Task: estimate the HSE06 result for r-BN (R3m).
Answer: calculated VBM–CBM gap 5.39 eV
Experiment gives it an optical gap of 5.95 eV (3-layer polytype, 8 K, micro-photoluminescence).

Q: What does r2SCAN give for Cd₃HgSTe₃ (P3m1) (-0.5% uniaxial strain along [11-20])?
A: The total energy per atom referenced to zero strain is 0.101 meV/atom and the uniaxial tensile stress (negative in compression) is -0.198 GPa.